Computed values

GGA-PBEsol gives LuInSe2 (R3m, no. 160) (-1% biaxial strain in the (0001) plane) (remark: without LO-TO splitting) a highest Γ-point phonon frequency of 168 cm-1.
Stillinger-Weber (force field) predicts that Zn2Hg2SeTe3 (P3m1) (-1.6% biaxial strain in the (10-10) plane) (remark: without LO-TO splitting) has a highest Γ-point phonon frequency of 277 cm-1.
GGA-PBEsol predicts that WNi3Zn2 (P4/mmm, no. 123) has a (ρλ)_ab of 9.306 10⁻¹⁶ Ω m², a ρλ along the c-axis of 12.28 10⁻¹⁶ Ω m², a ν (Hill average) of 0.298, a speed of sound (longitudinal, polycrystalline) of 5.361 km/s, a speed of sound (shear waves, polycrystal) of 2.873 km/s and a Θ_D (elastic) of 417.6 K.
optB88-vdW predicts that MoC (Cmcm, no. 63) has an average volume per atom of 11.3 Å^3/atom.
GGA-PBEsol gives V5Si (Cmmm, no. 65) a lowest zone-center optical phonon frequency (negative if imaginary) of 136.8 cm-1.
r²SCAN gives MgPt2Al (P4/mmm) a (ρλ)_ab of 14.63 10⁻¹⁶ Ω m² and a ρλ along the c-axis of 11.43 10⁻¹⁶ Ω m².
r2SCAN+D3(BJ) gives Ca2VAsO7 (Cm, no. 8) (+1% uniaxial strain along [100]) a lowest zone-center optical phonon frequency (negative if imaginary) of 107.4 cm-1, a one-third of the trace of the high-frequency dielectric tensor of 3.169 and a mean long-wavelength refractive index of 1.780.
r²SCAN predicts that FeMn3B2 (Fmm2, no. 42) (+2% biaxial strain in the (001) plane) has an average volume per atom of 8.6 Å^3/atom.
SevenNet-0 (machine-learned potential) gives La5LuIn2N2 (I4/mmm, no. 139) a C44 of 21.02 GPa, a ν (Hill average) of 0.350, a speed of sound (longitudinal, polycrystalline) of 3.823 km/s, a speed of sound (shear waves, polycrystal) of 1.835 km/s and a Θ_D (elastic) of 207.3 K.
r²SCAN gives HgSc2Se2Te2 (C2, no. 5) (+1.5% biaxial strain in the (001) plane) a distance from tellurium to the furthest atom in its first coordination sphere of 2.816 angstrom and a (001) out-of-plane strain of -1.277 %.
GGA-PBEsol gives Ca3Al2Te6 (R3, no. 146) (-2% biaxial strain in the (0001) plane) (remark: doubtful) a static k value of 13.3.
PET-OMAD-S (machine-learned potential) predicts that K2AuP (Cmcm) has a Hill shear modulus of 10.07 GPa, an aggregate Young's modulus Y (VRH) of 26.13 GPa, a ν (Hill average) of 0.297, a speed of sound (longitudinal, polycrystalline) of 2.734 km/s, a speed of sound (shear waves, polycrystal) of 1.468 km/s and a Θ_D (elastic) of 162.3 K.
optB88-vdW gives CaMgAuAl (Cmc21, no. 36) (remark: doubtful: it includes the strain energy of another functional's geometry) a formation energy of -0.63 eV atom⁻¹.
GGA-PBEsol predicts that MgMoCu2 (P4/mmm) has a Θ_D (elastic) of 397.3 K.
GGA-PBEsol gives ordered Cs2Se0.5Te0.5 (R-3m, no. 166) a Hill shear modulus of 4.54 GPa, an aggregate Young's modulus Y (VRH) of 12.13 GPa, a C11 of 17.85 GPa, a C12 of 9.26 GPa and a C13 of 9.83 GPa.
r²SCAN predicts that scheelite-type BaWO4 (I41/a, no. 88) (+1.2% shear strain between [110] and [001]) (remark: without LO-TO splitting) has a highest Γ-point phonon frequency of 938 cm-1. Experiment gives unstrained BaWO4 (scheelite, I41/a) a highest zone-centre phonon of 926 cm⁻¹ (single crystal, 300 K, Raman scattering).